First-principles data

HfZrTi2O8 (Cm) (+1.12% shear strain between [010] and [100]) was studied in GGA-PBEsol, where its energy relative to the unstrained structure equals 0.175 meV/atom and its σ_shear equals 0.395 GPa.

Within GGA-PBE, PtMoCSn (P3m1) (at 12 GPa) is found to have a cell length a of 3.076 Å, a cell length c of 15.37 Å, a mass per unit volume of 11.12 g/cm^3, a mean nearest-neighbour (NN) spacing of 2.215 Å and an average distance from the Mo site to the atoms in its nearest-neighbour shell of 1.987 Å.

antifluorite sodium selenide (#225) was studied in HSE06 hybrid DFT, where its calculated lowest direct bandgap equals 3.199 eV.

Within SCAN, antifluorite sodium telluride (+1.6% axial strain in the [111] direction) (remark: doubtful: the cell may not be fully relaxed) is found to have a cell volume per atom of 31.9 A^3/atom. Experiment gives unstrained Na2Te (Fm-3m) a volume of 32.60 Å³/atom (diffraction).

K3SbSe4 (R3c) was studied in PET-OMAD-S+D3(BJ) (machine-learned potential) (remark: doubtful), where its E_f equals -0.85 eV atom⁻¹.

Within PET-OMAD-S (machine-learned potential), ZnMg2O3 (#164) (+1% axial strain in the [0001] direction) is found to have a lowest Γ-point phonon frequency excluding acoustic modes (imaginary reported as negative) of 142.0 cm⁻¹.

Within GGA-PBE, Sc3GaO6 (#148) is found to have an elastic modulus C33 of 195.2 GPa, an elastic modulus C44 of 63.66 GPa, a Voigt-Reuss-Hill Poisson ratio ν_VRH of 0.278, a polycrystalline longitudinal sound velocity of 7.561 km/s, a polycrystalline shear wave velocity of 4.195 km/s and an elastic Debye temperature θD of 608.3 K.

Within GGA-PBE, MnMgSe2 (#8) (+1.5% (001) biaxial strain) is found to have a largest on-site spin moment of 4.352 μB, an energy relative to the unstrained structure of 2.124 meV/atom and a ⟨σ∥⟩ (tension positive) of 0.872 GPa.

palmierite-type Sr3P2O8 (-1% axial strain in the [11-20] direction) was studied in MACE-MPA-0+D3(BJ) (machine-learned potential), where its cell volume per atom equals 12.8 A^3/atom. As measured, unstrained Sr3P2O8 (R-3m) has a volume of 12.69 Å³/atom (diffraction).

Within r2SCAN meta-GGA, Nb2CSi (#59) is found to have a cell volume per atom of 14.2 A^3/atom.

VAlSe4 (#82) was studied in PET-OMAD-S+D3(BJ) (machine-learned potential), where its E_f equals -0.42 eV atom⁻¹.

Within PET-OMat-S (machine-learned potential), HfCoSi4 (Amm2) is found to have a cell volume per atom of 14.2 A^3/atom.

Ni3PtGe2Si2 (#6) (-0.75% (001) biaxial strain) was studied in GGA-PBE, where its cell volume per atom equals 13.7 A^3/atom.

Within rigid-ion Morse (force field), titanium orthosilicate (TiSiO4) (#65) (remark: without LO-TO splitting) is found to have a highest Γ-point phonon frequency of 953 cm⁻¹.

ZnCdMg2O4 (#99) (+1.6% axial strain in the [110] direction) was studied in MACE-MPA-0 (machine-learned potential), where its energy relative to the unstrained structure equals 0.958 meV/atom and its uniaxial stress (+ tensile, − compressive) equals 1.675 GPa.

Ni4GeSi3 (#146) (+1% (0001) biaxial strain) was studied in MACE-MPA-0 (machine-learned potential), where its cell volume per atom equals 11.8 A^3/atom.

Within GGA-PBEsol, a sheet of Al2SeS (on the lattice of Ga2SeS) is found to have a mean nearest-neighbour (NN) spacing of 2.387 Å, a geometric thickness (center to center of the outermost atoms) of 4.814 Å and a mean Al-site bond distance (CN = 4) of 2.436 Å.

Ti3ZrO8 (#21) (+3% (010) biaxial strain) was studied in GGA-PBE, where its cell length a equals 5.606 Å, its lattice parameter b equals 9.649 Å, its cell length c equals 5.615 Å, its mass per unit volume equals 3.967 g/cm^3, its mean nearest-neighbour (NN) spacing equals 1.993 Å and its distance from zirconium to the closest atom in its first coordination shell equals 2.100 Å.

HZO (HfZrO4) (#115) was studied in DFT-LDA, where its mass per unit volume equals 8.655 g/cm^3 and its mean nearest-neighbour (NN) spacing equals 2.063 Å.

Within MACE-MPA-0 (machine-learned potential), Zr2SrBaO6 (#38) (starting from the monoclinic Cm structure) is found to have an E_f of -3.37 eV atom⁻¹.

Within GGA-PBEsol, GaAlSr (#187) is found to have a mass per unit volume of 3.921 g/cm^3, a mean nearest-neighbour (NN) spacing of 2.833 Å, a cell length a of 4.368 Å, a cell length c of 4.724 Å and a mean Ga-site bond distance (CN = 3) of 2.522 Å.

h-scandium mononitride (#194) was studied in B3LYP, where its calculated lowest direct bandgap equals 2.695 eV. As measured, ScN (rock-salt, Fm-3m) has a smallest direct gap of 2.1 eV.

VCuCsN2 (#115) was studied in GGA-PBEsol, where its electronic DOS in a window of about ±0.2 eV centered on the Fermi energy equals 0.481 states/eV per atom, its near-EF spin polarization equals -0.91 % and its largest on-site spin moment equals 0.241 μB.

Within DFT-LDA, SnNbSr2O6 (#123) (at 4 GPa) is found to have an electronic DOS in a window of about ±0.2 eV centered on the Fermi energy of 0.390 states/eV per atom.

Within rev-vdW-DF2, Mn4SeTe3 (#99) (+1% biaxial (001) strain at constant perpendicular cell length) is found to have a largest on-site spin moment of 3.611 μB, an energy relative to the unstrained structure of 0.771 meV/atom and a ⟨σ∥⟩ (tension positive) of 0.577 GPa.

Within PET-MAD-S 1.6 (machine-learned potential), titanium monoselenide (TiSe) (#194) is found to have a cell volume per atom of 17.3 A^3/atom. Experiment gives it a volume of 17.06 Å³/atom (diffraction).

Within DFT-LDA, MnLaSi (#129) (alternating spin-up and spin-down (001) planes) (remark: doubtful: it includes the strain energy of another functional's geometry) is found to have an energy difference ΔE with respect to the ferromagnetically initialised state of 7.07 meV per Mn atom.

GeSiCSn (Pmm2) was studied in PET-OMat-S (machine-learned potential), where its cell volume per atom equals 18.8 A^3/atom.

Zn2GeSiN4 (#4) (-0.5% (001) biaxial strain) was studied in GGA-PBE, where its cell volume per atom equals 11.1 A^3/atom.

AlSc5N6 (#187) was studied in r2SCAN+rVV10, where its hole eff. mass (directional harmonic avg.) equals 0.378 m_0, its arithmetic mean of the Voigt and Reuss shear moduli equals 76.90 GPa, its E_Hill equals 201.6 GPa and its Voigt-Reuss-Hill Poisson ratio ν_VRH equals 0.311.

Within SevenNet-0 (machine-learned potential), Al2CuCo (#123) is found to have a cell volume per atom of 12.6 A^3/atom.

TaNb6N7 (P-6m2) (+2.4% biaxial strain in the (0001) plane) was studied in GGA-PBE, where its energy relative to the unstrained structure equals 26.88 meV/atom and its ⟨σ∥⟩ (tension positive) equals 16.01 GPa.